DFT results

Q: What does PET-OMAD-S (machine-learned potential) give for KRhSe2 (R3m) (remark: without LO-TO splitting)?
A: The highest zone-center phonon frequency is 233 cm-1.

Task: estimate the HISS result for HfIn2Ga (I-4m2) (remark: without LO-TO splitting).
Answer: highest zone-center phonon frequency 183 cm-1

Task: estimate the DFT (PBEsol) result for InGa3N3As (Cm) (+3% biaxial strain in the (010) plane, other dimensions held) (remark: without LO-TO splitting).
Answer: highest zone-center phonon frequency 546 cm-1

Q: What does r2SCAN meta-GGA give for hexagonal diamond Si (P6_3/mmc) (sheared by +4.5% between the [1-100] and [0001] axes) (remark: without LO-TO splitting)?
A: The highest zone-center phonon frequency is 514 cm-1.
Experimentally, unstrained Si (4-layer polytype, P63/mmc) has a highest zone-centre phonon of 516 cm⁻¹ (powder, Raman at room temperature).

Task: estimate the DFT (PBEsol) result for stannite-type Cu2HgSnTe4 (+1.5% biaxial strain parallel to (001)) (remark: without LO-TO splitting).
Answer: highest zone-center phonon frequency 181 cm-1

Q: What does DFT (PBEsol) give for MgTiNi4 (F-43m) (remark: without LO-TO splitting)?
A: The highest zone-center phonon frequency is 400 cm-1.

Task: estimate the MACE-MPA-0 (machine-learned potential) result for MgIrPtZn (F-43m) (remark: without LO-TO splitting).
Answer: highest zone-center phonon frequency 312 cm-1

Q: What does r2SCAN meta-GGA give for NaHf2N3 (P-3m1) (+1% biaxial strain parallel to (0001), zero out-of-plane strain) (remark: without LO-TO splitting)?
A: The highest zone-center phonon frequency is 638 cm-1.

Task: estimate the DFT (PBEsol) result for Hg2Mg2S3Se (Pmm2) (remark: without LO-TO splitting).
Answer: highest zone-center phonon frequency 351 cm-1

Task: estimate the DFT (PBEsol) result for LiBF4 (Cmcm) (remark: without LO-TO splitting).
Answer: highest zone-center phonon frequency 1091 cm-1

Q: What does DFT (PBEsol) give for CrB-type VB (-2.4% [010] uniaxial strain) (remark: without LO-TO splitting)?
A: The highest zone-center phonon frequency is 800 cm-1.

Q: What does DFT (PBEsol) give for In3NbO4 (Imm2) (remark: without LO-TO splitting)?
A: The highest zone-center phonon frequency is 793 cm-1.

Task: estimate the HSE06 hybrid DFT result for Ba4N2HCl (R-3m) (lattice fixed to that of Sr4N2HCl) (remark: without LO-TO splitting).
Answer: highest zone-center phonon frequency 954 cm-1

Task: estimate the r2SCAN meta-GGA result for Au2HgPbTe4 (I-42m) (lattice fixed to that of Au2HgGeTe4) (remark: without LO-TO splitting).
Answer: highest zone-center phonon frequency 161 cm-1

Q: What does r2SCAN meta-GGA give for BaSr3Cl4I4 (I4mm) (lattice fixed to that of BaSr3Cl4Br4) (remark: without LO-TO splitting)?
A: The highest zone-center phonon frequency is 200 cm-1.

Task: estimate the MACE-MPA-0 (machine-learned potential) result for LiInTe2 (P-3m1) (remark: without LO-TO splitting).
Answer: highest zone-center phonon frequency 184 cm-1